First-principles data

Crystal	Space group	System	Method	Remark	V/N [Å3/atom]	measured
Mg3BN3	P63/mmc	+0.75% biaxial strain in the (0001) plane	PET-MAD-S 1.6 (machine-learned potential)	-	13	unstrained Mg3BN3 (P63/mmc): volume 12.46 Å³/atom (diffraction)
OsB	P-6m2	-	optB88-vdW	-	11	-
tetragonal thorium nitride bromide	P4/nmm, no. 129	-	HSE	doubtful: it relaxed to a cell whose proportions differ from the given one's by over 8%	24	-
α-O	C2/m	at 1.5 GPa	rVV10	-	15	-